1. AgCuIn [I4mm]: PET-OMAD-S (machine-learned potential) volume 16.5 Å³/atom
2. fcc Ca [Fm-3m]: MACE-MPA-0 (machine-learned potential) volume 42.6 Å³/atom [measured: volume 43.93 Å³/atom (298 K, diffraction)]